DFT results

With PBEsol, we obtain for tetragonal ordered Sn0.5Ge3.5C [#119] (+1.5% uniaxial strain along [100]) an energy relative to the unstrained cell of 1.608 meV/atom and a uniaxial stress, positive in tension of 1.652 GPa.

With HSE06, we obtain for Cs2TaOBr5 [I4mm] (at 4.5 GPa) a calculated smallest direct gap of 2.771 eV.

Calculations on monoclinic Br8 C10 N2 [#14] (at 1 GPa) with HSE06+D3(BJ) yield a volume of 19.0 Å³/atom.

With PBEsol, we obtain for rhombohedral Cd1 Cl12 Cs4 Sc2 [#166] a volume of 28.9 Å³/atom.

Calculations on cubic Co1 Ta1 [#221] (-1% biaxial strain in the (001) plane) with PBEsol (remark: not the ground state) yield a volume of 14.0 Å³/atom.

With HSE06, we obtain for SrAg2GeS4 [Pmn21] (-1.5% biaxial strain in the (100) plane) a volume of 24.3 Å³/atom.

Calculations on monoclinic Ag2 Cl6 Pu1 [#12] with PBEsol yield a mean distance from the Ag site to its 5 nearest neighbours of 2.633 Å.

With r2SCAN, we obtain for trigonal Ir1 O6 Rh1 Sr1 [#162] a net moment of 0.15 μB/atom.

Calculations on cubic Ca1 Li1 [#221] with HSE06 yield a bulk modulus of 16 GPa.

Calculations on tetragonal Au1 Gd1 O1 Se1 [#129] with WC yield a net moment of 1.75 μB/atom.

With MACE-MPA-0 (machine-learned potential), we obtain for tetragonal Mo1 Pd8 [#139] an energy of formation of -0.09 eV/atom.

With r2SCAN, we obtain for tetragonal Cr4 Mg1 [#87] a density of states within about 0.2 eV of the Fermi level of 0.789 states/eV per atom.

Calculations on monoclinic Cd1 Mg4 Se6 Zn1 [#5] with r2SCAN yield a hole mass (harmonic mean over directions) of 0.438 m_e and a median energy of the optical transitions of 5.624 eV.

Calculations on SrTlO6Br [P312] (on the lattice of SrTlO6I) with PBEsol yield a shear modulus (Hill average) of 29.11 GPa, a Young's modulus (Hill average) of 75.74 GPa, an elastic constant C11 of 143.1 GPa, an elastic constant C12 of 79.24 GPa and an elastic constant C13 of 27.82 GPa.

With r2SCAN, we obtain for monoclinic Cd1 Pb3 Se1 Te3 [#8] a mean electron mass of 0.20 m_e.

With HSE06+D3(BJ), we obtain for triclinic C9H5N [#2] (at 1 GPa) a calculated smallest direct gap of 3.808 eV.

With PBEsol, we obtain for UWB4 [Cmmm] (+3% biaxial strain in the (001) plane) (remark: doubtful) a net moment of 0.05 μB/atom.

Calculations on tetragonal Mn4 Pb1 Se2 Te3 [#119] (on the lattice of PbCd4Se2Te3) with r2SCAN yield a mean distance to the nearest neighbour of 2.770 Å and a mean distance from the Mn site to its 4 nearest neighbours of 2.748 Å.

Calculations on KAg3HgC6N6 [P312] with GW (G₀W₀@HSE06) yield a calculated band gap of 5.19 eV.

With HSE06, we obtain for monoclinic Co3 Ge2 Ni3 Si2 [#8] a calculated band gap of 0.00 eV.

Calculations on monoclinic F3 Ni1 O1 [#12] (-0.8% uniaxial strain along [010]) with r2SCAN+rVV10 yield a lattice constant a of 11.82 Å, a lattice constant b of 2.976 Å, a lattice constant c of 7.110 Å, a density of 3.621 g/cm³, a mean distance to the nearest neighbour of 1.722 Å and a shortest distance from F to its first shell of neighbours of 1.764 Å.

With LDA, we obtain for orthorhombic Hg3 Se2 Sn1 Te2 [#35] (remark: doubtful: it relaxed to a cell whose proportions differ from the given one's by over 8%) an energy of formation of -0.15 eV/atom.

With LDA, we obtain for tellurobismuthite (bismuth telluride) (+2.4% uniaxial strain along [0001]) a volume of 33.5 Å³/atom. Experiment gives unstrained Bi2Te3 (R-3m) a volume of 33.95 Å³/atom (diffraction).

With PBEsol, we obtain for L12 Ag3In a volume of 17.7 Å³/atom. When Ag3In (Pm-3m) is measured, the volume is 17.79 Å³/atom (diffraction).